DFT results

With OFR2, we obtain for a (0001) slab of ruthenium (R3̄m) (d_slab = 10.7 Å) a work function Φ of 4.98 eV. Experimentally, Ru (P63/mmc) has a work function of 5.4 eV ((0001) face).

With mBEEF, we obtain for a (101̄0) slab of tin(II) telluride (P6₃/mmc) (d_slab = 11.2 Å) a DOS near EF (about ±0.2 eV) of 0.194 states/eV per atom.

Calculations on CdBeHg₂Te₄ (I4̄2m) with DFT (r2SCAN) yield a mh* (harmonic average over directions) of 0.145 m_0, a Hill-averaged shear modulus GH of 18.26 GPa, a Young's modulus (Voigt–Reuss–Hill average) of 48.19 GPa, a C11 of 61.04 GPa, a C12 of 37.12 GPa and a C13 of 36.76 GPa.

With WC, we obtain for MgBeGe2P4 (C2) a theoretical energy band gap of 1.11 eV.

Calculations on a neutral niobium interstitial (Nbᵢ) in NbTe₅ (Cmcm) (Nb-rich case, periodic cell with 36 atoms) with mBEEF (remark: doubtful: it includes the strain energy of another functional's geometry) yield a formation energy of -0.24 eV.

Calculations on Pd₃Cd (P6₃/mmc) with hybrid DFT (HSE06) yield a DOS near EF (about ±0.4 eV) of 0.569 states/eV per atom, a Hill-averaged shear modulus GH of 31.10 GPa, a Young's modulus (Voigt–Reuss–Hill average) of 86.82 GPa, a C11 of 178.8 GPa, a C12 of 144.3 GPa and a C13 of 91.67 GPa.

Calculations on phosphorus incorporated on the oxygen sublattice (P_O) (site 1 of 3) in cesium carbonate (P2₁/c) (on 1 of 12 sublattice sites) with DFT (LDA) yield a total spin magnetic moment of the cell of 1 Bohr magnetons and a max. atomic spin moment ms of 0.180 Bohr magnetons.

With PBEsol+DMFT, we obtain for WCoNi2 (I4/mmm) a maximum dynamically screened moment of a d shell in the paramagnetic state of 0.149 Bohr magnetons, a max. instantaneous d moment of 1.442 Bohr magnetons and a quasiparticle mass renormalization of 1.270.

With hybrid DFT (HSE06), we obtain for Pb substituting for Ga in Sr6RhGa2 (P31m) (1 in 6) a DOS near EF (about ±0.4 eV) of 0.537 states/eV per atom.

Calculations on Zr₃GeN (Cmcm) with r2SCAN+D3(BJ)-ATM yield a DOS near EF (about ±0.4 eV) of 0.425 states/eV per atom.

With r2SCAN+SOC, we obtain for Li₃LaNb₄O₁₂ (Im3̄) a DOS near EF (about ±0.4 eV) of 0.197 states/eV per atom.

With mTASK, we obtain for lead incorporated on the vanadium sublattice (Pb_V) (site 1 of 2) in V₂CrGaO₆ (R3) (on 1 of 8 sublattice sites) a total spin magnetic moment of the cell of 1 Bohr magnetons and a max. atomic spin moment ms of 3.031 Bohr magnetons.

Calculations on a neutral missing indium atom (v_In) in RaIn₂P₂ (P6₃/mmc) (30-atom supercell) with SCAN0 yield a total spin magnetic moment of the cell of 1 Bohr magnetons and a max. atomic spin moment ms of 0.128 Bohr magnetons.

With DFT (LDA), we obtain for a (010) film of MoRuNi (about 8 Å thick (on the ordered crystal's own axes)) a theoretical energy band gap of 0.00 eV.

Calculations on Zn₁₁CdS₂Se₁₀ (P1) (middle pair) with vdW-DF-cx (remark: doubtful: it includes the strain energy of another functional's geometry) yield an E(pair) − E(isolated defects) of -0.073 eV.

With DFT (LDA), we obtain for the (100) surface of Zr2Al3 (Fdd2) (7.2 Å film) (remark: doubtful: it includes the strain energy of another functional's geometry) a surface energy γ of 2.00 J m-2.

With TM, we obtain for a neutral titanium interstitial (Tiᵢ) in MgTi₄O₈ (I4̄m2) (26-atom supercell, referenced to the pure elements) (remark: doubtful: it includes the strain energy of another functional's geometry) a formation energy of -1.34 eV.

With MACE-MPA-0 (machine-learned potential), we obtain for a (001) slab of ErPdGa (Pnma) (d_slab = 3.8 Å) a surface energy γ of 1.13 J m-2.

Calculations on neutral gallium on the gold site (Ga_Au) in Y₃Au₂Ga (P4/mmm) (24-atom supercell) with HISS yield a DOS near EF (about ±0.4 eV) of 0.425 states/eV per atom.

With DFT (PBEsol), we obtain for Sn₂Ge₃SeTe₄ (Imm2) a mean atomic volume of 27.2 Å3/atom.

Calculations on a neutral fluorine interstitial (Fᵢ) in Ag₃SbF₁₂ (P1̄) (32-atom supercell, referenced to the pure elements) with DFT (r2SCAN) (remark: doubtful) yield a formation energy of -0.09 eV.

With PBEsol+DMFT, we obtain for a neutral iron interstitial (Feᵢ) in Ti₃FeS₆ (P3̄1c) (40-atom supercell) a maximum dynamically screened moment of a d shell in the paramagnetic state of 3.013 Bohr magnetons and a max. instantaneous d moment of 3.147 Bohr magnetons.

With hybrid DFT (HSE06), we obtain for a (001) slab of Pd₅Al₂ (C2/c) (d_slab = 7.1 Å) a theoretical energy band gap of 0.00 eV.

Calculations on TiNb₂Ru₃ (P4/mmm) with OFR2 yield a DOS near EF (about ±0.4 eV) of 0.919 states/eV per atom.

With r2SCAN+rVV10, we obtain for Zn substituting for Ni in O1-NiO2 (P-3m1) (5.56% Zn) a total spin magnetic moment of the cell of 2 Bohr magnetons and a max. atomic spin moment ms of 0.285 Bohr magnetons.

Calculations on a (100) slab of CaMgGa₃ (I4̄m2) (d_slab = 8.5 Å) with MACE-MPA-0 (machine-learned potential) yield a surface energy γ of 0.75 J m-2.

Calculations on a (111) slab of La₆CSb₂ (thickness ≈ 12 Å, indices referred to the ordered cell, Gd substituted for the outermost La) with DFT (PBEsol) yield an average nearest-neighbor distance of 2.659 angstrom, a thickness between the outermost atoms of 8.403 angstrom and a distance from a substituted site to the nearest host atom in the film of 2.329 angstrom.

With DFT (PBEsol), we obtain for Mg₂Cd₆TeSSe₆ (P1) a formation enthalpy of -0.70 eV per atom.

Calculations on a neutral missing copper atom (v_Cu) in Pt₂NiCuAl₂ (R3m) (24-atom supercell) with r2SCAN+SOC yield a DOS near EF (about ±0.4 eV) of 0.527 states/eV per atom.

Calculations on Rb₂CaBr₄ (C2/m) with PET-MAD-S 1.6 (machine-learned potential) yield a formation enthalpy of -2.26 eV per atom.

With DFT (r2SCAN), we obtain for tin incorporated on the tantalum sublattice (Sn_Ta) in tantalum phosphide (I4₁md) (on 1 of 18 sublattice sites) a substitutional energy of 4.88 eV.

Calculations on a (100) slab of MnNi₄Ge (C2/m) (d_slab = 15.0 Å) with PET-OMat-S (machine-learned potential) yield a surface energy γ of 2.19 J m-2.